DFT results

We ran HSE06 on GaAl2As2P [#119] and found that its calculated min. direct gap is 2.210 eV.

We ran r²SCAN on WPt8 [I4/mmm] and found that its density of electronic states g(E) within roughly 0.2 eV on either side of the Fermi level is 0.864 states/eV per atom.

We ran LDA on B3As2Sb [#44] and found that its volume per atom is 14.9 Å³/atom.

When stannite Cu2CdGeSe4 [#121] (-3.6% biaxial strain in the (001) plane, other dimensions held) is calculated with GW (G0W0@r2SCAN), the calculated bandgap is 0.66 eV. In the lab, unstrained Cu2CdGeSe4 (tetragonal stannite, I-42m) shows a band gap of 1.2 eV (single crystal, 300 K, optical absorption).

When ordered Zr0.5Ti0.5O [#150] is calculated with rSCAN, the calculated bandgap is 0.00 eV.

When BiGaS3 [#11] is calculated with HSE06 (remark: doubtful: it includes the strain energy of another functional's geometry), the E_form is -0.55 eV per atom.

We ran r²SCAN on Rb2TeSOF4 [#8] and found that its calculated bandgap is 2.59 eV.

We ran HSE06+D3 on orthorhombic Sb2Se3 [Pnma] and found that its calculated min. direct gap is 1.461 eV. Experimentally, it has a smallest direct gap of 1.22 eV.

We ran HSE06 on CsCaCO3F [#187] and found that its calculated bandgap is 6.12 eV.

When ZrGeO4 [#65] (at 4 GPa) is calculated with N12, the volume per atom is 10.7 Å³/atom. As measured, ZrGeO4 (I41/a) at ambient pressure has a volume of 10.41 Å³/atom (diffraction).

We ran TPSS on CaSiAs2 [#122] and found that its electron effective mass m* is 0.45 m0.

We ran r²SCAN on Ni2Bi [#227] and found that its volume per atom is 15.4 Å³/atom.

When PdAu3 [#139] is calculated with MACE-MPA-0 (machine-learned potential) (remark: without LO-TO splitting), the highest optical phonon frequency at Γ is 153 cm^-1.

When ilmenite-type ZnTiO3 [R-3] (+1.2% biaxial strain in the (0001) plane) is calculated with PBEsol (remark: without LO-TO splitting), the highest optical phonon frequency at Γ is 673 cm^-1.

We ran HSE06 on Ag2HSeI [#11] (on the lattice of K2HSeI) (remark: doubtful: a control may not isolate what it is meant to, or may not be quite as described) and found that its calculated bandgap is 2.30 eV.

We ran PET-MAD-S 1.6+D3(BJ) (machine-learned potential) on InGaSe2 [P3m1] (at 1 GPa) and found that its lowest zone-centre optic mode frequency (negative when imaginary) is 22.61 cm^-1.

When PtNi2Si4 [#166] (at 9 GPa) is calculated with HSE06, the density of electronic states g(E) within roughly 0.2 eV on either side of the Fermi level is 0.202 states/eV per atom.

When TiWP2 [#164] is calculated with PBEsol+SOC, the E_form is -0.84 eV per atom.

We ran HLE16 on MgAl2Se4 [#121] and found that its electron effective mass m* is 0.30 m0.

We ran M08-HX on AlNbO4 [I-4m2] and found that its calculated bandgap is 6.16 eV.

We ran r²SCAN on ZrPd3Au2 [#65] (-1% biaxial strain in the (001) plane) and found that its lowest zone-centre optic mode frequency (negative when imaginary) is 81.16 cm^-1.

We ran r2SCAN+rVV10 on CoIn2 [#123] (remark: doubtful: it includes the strain energy of another functional's geometry) and found that its E_form is 0.04 eV per atom.

When CsSbO2 [#15] is calculated with HSE06, the calculated bandgap is 3.35 eV.

We ran PBEsol on Pb3Sc4O9 [#148] (on the lattice of Ba3Sc4O9) (remark: without LO-TO splitting) and found that its highest optical phonon frequency at Γ is 691 cm^-1.